{"compound": "Pr2V2O7", "space_group": "Fd-3m", "method": "PET-OMat-S (machine-learned potential)", "remark": "without LO-TO splitting", "highest zone-center phonon [cm-1]": 692}
{"compound": "SnTe2", "space_group": "Fd-3m", "system": "-3% biaxial strain in the (001) plane", "method": "PBE+D3(BJ)", "remark": "doubtful", "energy relative to the unstrained cell [meV/atom]": 6.993}
{"compound": "Ga₄Mn", "space_group": "Im3̄m, no. 229", "system": "[110] axis strained uniaxially by -2%", "method": "CHGNet 0.3.0 (machine-learned potential)", "volume [Å³/atom]": 17.7}
{"compound": "Sn2HfZrO6", "space_group": "P4/mmm", "method": "LAK", "remark": "doubtful: it includes the strain energy of another functional's geometry", "formation energy [eV/atom]": -2.61}
{"compound": "TiMoCSi", "space_group": "R3m", "method": "r2SCAN meta-GGA", "density of states within about 0.2 eV of the Fermi level [states/eV per atom]": 0.735, "mean Fermi velocity [10⁵ m/s]": 3.547}
{"compound": "NaCl-type baria", "method": "HSE06@PBE", "calculated band gap [eV]": 3.49, "lab value": "band gap = 3.95 eV"}
{"compound": "NiAs-type platinum monobismuthide", "method": "DFT (PBEsol)", "lowest optical phonon at the zone centre (negative if imaginary) [cm⁻¹]": 70.14}
{"compound": "B₂BaO₆Zr", "space_group": "R3̄, no. 148", "system": "-1% biaxial strain parallel to (0001)", "method": "PW91", "calculated band gap [eV]": 4.48}
{"compound": "ordered KTa₀.₅Nb₀.₅O₃", "space_group": "Pmm2, no. 25", "method": "DFT (PBEsol)", "remark": "doubtful: it includes the strain energy of another functional's geometry", "formation energy [eV/atom]": -2.66}
{"compound": "Ge₂InScTe₅", "space_group": "P3m1, no. 156", "system": "-0.5% biaxial strain parallel to (0001)", "method": "DFT (PBE)", "density of states at the Fermi level [states/eV per atom]": 0.154}
{"compound": "L12 FePt₃", "method": "SevenNet-0 (machine-learned potential)", "remark": "not the ground state", "volume [Å³/atom]": 14.6, "lab value": "volume = 14.42 Å³/atom (diffraction)"}
{"compound": "wurtzite zinc telluride", "space_group": "P6₃mc, no. 186", "method": "DFT (PBEsol)", "remark": "without LO-TO splitting", "highest zone-center phonon [cm-1]": 184, "lab value": "ZnTe (zinc blende, F-43m): highest zone-centre phonon = 177 cm⁻¹ (single crystal, 300 K, off-resonance Raman)"}